AlSiO3 in No. 162, [1-100] axis strained uniaxially by -2% / SevenNet-l3i5+D3(BJ) (machine-learned potential) / volume: 10.9 Å³/atom
tin niobate in No. 15 / LDA / calculated band gap: 1.74 eV [lab value: optical gap 2.3 eV (powder, diffuse reflectance)]
In4Ga2Se5S in P3m1, -1.2% uniaxial strain along [1-100] / HSE06+D3 / calculated band gap: 1.44 eV
BaCa2ZnSnSiO8 in P3 / r²SCAN / electron effective mass: 0.47 m0
R-diniobium pentoxide, -2% equibiaxial strain in (010) / r²SCAN / volume: 13.6 Å³/atom [lab value: unstrained Nb2O5 (C2/m): volume 14.64 Å³/atom (diffraction)]
gold monocyanide in No. 183 / HSE06+BSE / median optical transition energy E_med: 4.707 eV
Cd3Mg3S4Se2 in No. 12 / MACE-MPA-0+D3(BJ) (machine-learned potential) / K_0: 75 GPa
TlNiInF6 in No. 149 / GGA-PBEsol / magnetic moment per atom: 0.22 μB per atom
LiMnAsO in Pmma / BEEF-vdW / formation enthalpy: -1.17 eV atom⁻¹
CeAu2Ga2 in I4/mmm, on the lattice of CeAu2Si2 / LDA (remark: doubtful) / magnetic moment per atom: 0.10 μB per atom
ordered Mg0.75Zn0.25Se0.25S0.5Te0.25 in No. 25, Pmm2 ordering, 29% unlike pairs / GGA-PBEsol / volume: 24.8 Å³/atom
silver(I) dicyanamide in No. 63, [001] axis strained uniaxially by -1% / TPSSh / calculated direct band gap: 4.146 eV